First-principles data

NaCl-type NaBr (under uniaxial strain of -1% in the [001] direction) was studied in MACE-MPA-0 (machine-learned potential), where its V/N equals 27.4 A^3/atom. As measured, unstrained NaBr (Fm-3m) has a volume of 26.64 Å³/atom (diffraction).

Within LDA, WMoCAl [P3m1] (constrained to the WMoCSi lattice) is found to have a mean density of states in a window of roughly ±0.2 eV centred on EF of 0.478 states/eV per atom and an average vF of 3.881 10⁵ m/s.

Within r²SCAN, Ti₃SiCN₃ [P4mm] is found to have a heat of formation of -1.23 eV per atom.

Within r²SCAN, MgZnSe₂ [R-3m] (shear strain of +1.12% between the [11-20] and [0001] directions) (remark: doubtful) is found to have a me* of 0.24 m_0.

Within GW (G₀W₀@PBE), NaI [Fm-3m] is found to have a calculated VBM–CBM gap of 5.81 eV. Measurements on it find a band gap of 5.9 eV (at an uncertain temperature).

hcp Ag was studied in GFN1-xTB (tight binding) (remark: without LO-TO splitting), where its highest phonon wavenumber at q = 0 (without LO–TO splitting) equals 163 cm^-1.

Within GGA-PBEsol, AgBiS₂ [R-3m] is found to have a unit-cell edge length a of 3.989 angstrom, a cell length c of 18.48 angstrom, a theoretical density of 7.454 g/cm^3 and a mean NN distance of 2.744 angstrom. In the lab, AgBiS2 (R-3m) shows a = 4.07, c = 19.06 Å (β, matildite). In the lab, AgBiS2 (matildite, P-3m1) shows a density of 6.9 g/cm³.

Within LDA, zinc-blende ZnSe is found to have a calculated VBM–CBM gap of 1.26 eV. When it is measured, the band gap is 2.67 eV (cubic, 300 K).